We ran PBEsol on Mg8S6TeSe in Pm and found that its polycrystalline transverse sound velocity is 2.511 km s⁻¹ and its Θ_D (elastic) is 291.4 K.

We ran LDA on Pb substituting for Al (site 2 of 2) in Al2B3N5 in R3m (1 in 8) and found that its total spin moment per cell is 0.970 Bohr magnetons and its maximum atom-resolved spin moment is 0.238 Bohr magnetons.

We ran PBE+D3(BJ) on BiSbTe3 in P2/m and found that its unit cell dimension a is 7.509 angstrom, its b-axis lattice constant is 4.325 angstrom, its length of lattice vector c is 10.36 angstrom, its density is 7.258 g/cm³, its mean NN distance is 3.053 angstrom and its β angle of the conventional unit cell is 104.0 degrees.

We ran WC on Hf4OS7 in P1 and found that its G_H is 42.07 GPa and its Young's modulus (Voigt–Reuss–Hill average) is 111.4 GPa.

We ran PBE on Cu_Cd in CdSb2Zr in P3m1 (11.1% Cu) and found that its unit cell dimension a is 4.750 angstrom, its length of lattice vector c is 6.124 angstrom, its doped-site bond distance d_avg, averaged over the 4 nearest neighbours is 2.683 angstrom and its per-atom volume change ΔV/V_0 is -1.763 %.

When V_N[0] (site 1 of 8) in Ge5N8Si in Pm (28-atom cell) is calculated with PBE+D3(BJ) (remark: doubtful), the total spin moment per cell is 0.997 Bohr magnetons.

We ran LDA on V_N[0] in molybdenum mononitride in P63/mmc (32-atom cell) and found that its DOS near E_F (about ±0.4 eV) is 0.418 states/eV per atom.

When a (100) slab of GeSi in Ama2 (5.9 Å film, hydrogen-capped) is calculated with PBE0@PBE, the calculated bandgap energy is 2.76 eV. In experiments on Si0.5Ge0.5 (alloy, amorphous), the optical gap is 1.43 eV (film, hydrogenated a-Si,Ge:H, about 50 at.% Ge, magnetron sputtered, Tauc plot).

We ran RPBE on Hf2O8SiSn in P-1 (remark: doubtful: it includes the strain energy of another functional's geometry) and found that its formation enthalpy is -2.46 eV atom⁻¹.

When V_Sc[0] (site 1 of 2) in AlGaO6Sc2 in R3 (40-atom cell) is calculated with PBEsol, the total spin moment per cell is 3 Bohr magnetons and the maximum atom-resolved spin moment is 0.394 Bohr magnetons.

We ran PBEsol on Ta_i[0] in tantalum monocarbide in P63mc (32-atom cell, Ta-rich) and found that its E_f is 2.76 eV.

When PtSeTe in Cm is calculated with PBEsol, the unit cell dimension a is 12.07 angstrom, the b-axis lattice constant is 3.910 angstrom, the length of lattice vector c is 8.469 angstrom, the density is 10.03 g/cm³, the mean NN distance is 2.585 angstrom and the β angle of the conventional unit cell is 93.04 degrees.

When SnGeSe2 in Pmn21 is calculated with HSE06, the calculated bandgap energy is 1.09 eV.

We ran r2SCAN+D3(BJ) on Te substituting for Se (site 2 of 2) in MoSeS in P-3m1 (1 in 12) and found that its calculated largest eigenvalue gap in the neighborhood of the Fermi level is 0.575 eV and its calculated highest occupied to lowest unoccupied eigenvalue gap is 0.575 eV. As measured, MoSeS (P3m1) has an optical gap of 1.78 eV (film, 1 layer, 0 K, photoluminescence of the neutral exciton).

When a (110) slab of cubic magnesium silicide (8.9 Å film) is calculated with PBE+D3(BJ), the ionization energy is 3.78 eV.

We ran MACE-MPA-0 (machine-learned potential) on AlGa2O6Ti in R3 and found that its bulk modulus is 185 GPa.

We ran r2SCAN on a (110) slab of Al2AsP in Pmn21 (6.8 Å film) and found that its E_vac − E_CBM is 3.76 eV.

We ran HSE06@PBE on a (110) slab of SiSn in F-43m (10.7 Å film, hydrogen-capped) and found that its ionization energy is 4.85 eV.

When Ge2HfSi3N8 in Pm is calculated with PBEsol, the energy of mixing ΔE_mix (reference states: GeSi2N4 and GeHf2N4, both in space group Pm) is 74.11 meV atom⁻¹.

We ran vdW-DF-C09 on As_S (next to 1 Mo and 2 Nb) in Mo2NbS8W in Pmm2 (1 in 16) and found that its DOS near E_F (about ±0.4 eV) is 0.320 states/eV per atom.

We ran PBE on V_N[0] (site 5 of 8) in Ge3N8Si3 in Pm (28-atom cell, from the pure elements) (remark: doubtful) and found that its E_f is 2.76 eV.

We ran WC on a (100) slab of As2LaRh2 in P4/nmm (4.3 Å film) and found that its work function φ is 3.94 eV.

When hafnium tetrabromide in P2/c is calculated with r2SCAN+D3(BJ) (remark: doubtful), the m_e* is 2.49 m0.

When the (110) surface of B2 NiMn in Pm-3m (8.3 Å film) is calculated with r2SCAN, the magnetic moment is 2.33 μB/atom.

We ran HSE06 on Bi_Sn in As2K2Sn in C2/c (1 in 6) and found that its calculated highest occupied to lowest unoccupied eigenvalue gap is 0.605 eV, its total spin moment per cell is 1 Bohr magnetons and its maximum atom-resolved spin moment is 0.102 Bohr magnetons.

When a thin (100)-oriented layer of MgW (about 12 Å thick, with In for the outermost Mg) is calculated with PBEsol, the work function φ is 4.07 eV.

When CGe2Si2Sn in Cm is calculated with PET-MAD-S 1.6 (machine-learned potential) (remark: without LO-TO splitting), the maximum zone-center phonon frequency (no LO-TO splitting) is 714 1/cm.

When Na2NbO6Ta in R3 is calculated with PBE, the cell volume per atom is 13.3 Å^3/atom.

We ran LDA on a (100) slab of As3In5Sb2 in Imm2 (4.5 Å film) and found that its ionization energy is 5.15 eV.

When a (110) slab of thortveitite-type YDS (5.4 Å film) is calculated with PBEsol, the E_vac − E_CBM is 2.47 eV.

We ran PBE on a (110) slab of Au2Mn in I4/mmm (11.8 Å film) and found that its magnetic moment is 1.39 μB/atom.

When a (001) film of TiC (about 11 Å thick, with Zr for the outermost Ti) is calculated with PBEsol, the work function φ is 3.63 eV.